compound, space group, case, method, remark, result, measured
Ta3Ge2Si4, C222, -, DFT-PBEsol, -, V/N 14.8 Å^3/atom, -
Mn2N, "P63/mmc, No. 194", at 4 GPa, DFT-HSE06, -, electronic density of states near the Fermi level (within about 0.2 eV) 0.483 states/eV per atom, -
Y2CN2O2, "P-3m1, No. 164", +6.75% shear strain between [11-20] and [1-100], DFT-PBEsol, -, lowest q = 0 optical phonon frequency ν_opt (minus sign if imaginary) 118.4 cm⁻¹; one-third of the trace of the high-frequency dielectric tensor 4.134; orientationally averaged refractive index in the long-wavelength limit 2.033, -
Zn2SnCs2Te4, "C2/m, No. 12", -, DFT-HSE06, -, V/N 36.6 Å^3/atom, -
Zn2PtAg, P4/mmm, -, DFT-HSE06, doubtful: it includes the strain energy of another functional's geometry, formation enthalpy -0.37 eV atom⁻¹, -
CN2OS2, "P212121, No. 19", at 1 GPa, PBEsol+D3, doubtful: it relaxed to a cell whose proportions differ from the given one's by over 8%, computed band-gap energy 1.80 eV, -
AgTa8, "I4/mmm, No. 139", -, r2SCAN+D3(BJ)-ATM+SOC, -, computed band-gap energy 0.00 eV, -
BiSbNb2O8, "Cm, No. 8", -, mBJ, -, CBM effective mass 1.18 m0, -
Ga4InCd, "I-4m2, No. 119", -, DFT-HSE06, -, V/N 21.3 Å^3/atom, -
Zr2CaTeO8, "Cmmm, No. 65", -, DFT-r2SCAN, -, "computed direct gap Eg,dir 3.215 eV", -
ZrVSi, P4/nmm, -, DFT-r2SCAN, -, phonon contribution to the basal-plane electrical resistivity at 300 K 14.64 μΩ·cm; phonon-limited resistivity along the c axis at 300 K 33.75 μΩ·cm; electron-phonon mass enhancement parameter λ 0.210; average distance an electron travels between collisions at 300 K 9.549 nm, -
LaY3Sc4Sb4, I4mm, -, DFT-PBEsol, -, incompressibility 74 GPa, -
YPSe4, "P-1, No. 2", at 1.5 GPa, MACE-MPA-0+D3(BJ) (machine-learned potential), -, V/N 24.3 Å^3/atom, -
BiZn2Ca2Ba2As3, "Cm, No. 8", -, DFT-r2SCAN, -, V/N 28.5 Å^3/atom, -
Pb2Cd2SSe3, "P3m1, No. 156", -, HSE12, -, "computed direct gap Eg,dir 2.263 eV; hole effective mass (harmonic mean over directions) 0.700 m0", -
GaIn5Se3S3, "P3m1, No. 156", "+2.25% biaxial strain in the (0001) plane, other dimensions held", r2SCAN+D3(BJ), without LO-TO splitting, highest phonon wavenumber at q = 0 (without LO–TO splitting) 273 cm⁻¹, -
HgMg3O4, "P3m1, No. 156", -, DFT-r2SCAN, doubtful, hole effective mass (harmonic mean over directions) 1.072 m0, -
Ca5SrP3At3, "Cm, No. 8", at 1.5 GPa, DD-r2SCANH, -, "computed direct gap Eg,dir 3.163 eV", -
ThCa2S4, "Cmmm, No. 65", -1.5% uniaxial strain along [001], DFT-r2SCAN, -, V/N 27.3 Å^3/atom, -
Pt8VNb, "Cmmm, No. 65", -, DFT-PBEsol, without LO-TO splitting, highest phonon wavenumber at q = 0 (without LO–TO splitting) 261 cm⁻¹, -
BeCdPH, "P3m1, No. 156", -, DFT-r2SCAN, -, formation enthalpy 0.03 eV atom⁻¹, -
Mo2SrBaO8, "Pm, No. 6", +1.6% biaxial strain in the (100) plane, DFT-HSE06, -, computed band-gap energy 5.62 eV, "Mo2SrBaO8 (alloy, I41/a): band gap = 4.71 eV (nanostructure, UV-visible absorption)"
χ-Co3W, -, "-3% uniaxial strain along [0001], other dimensions held", DFT-r2SCAN, -, total magnetic moment per atom 0.28 μB/atom, -
Pb5Si3, "P-43m, No. 215", -, optB86b-vdW, -, electronic density of states near the Fermi level (within about 0.2 eV) 0.182 states/eV per atom, -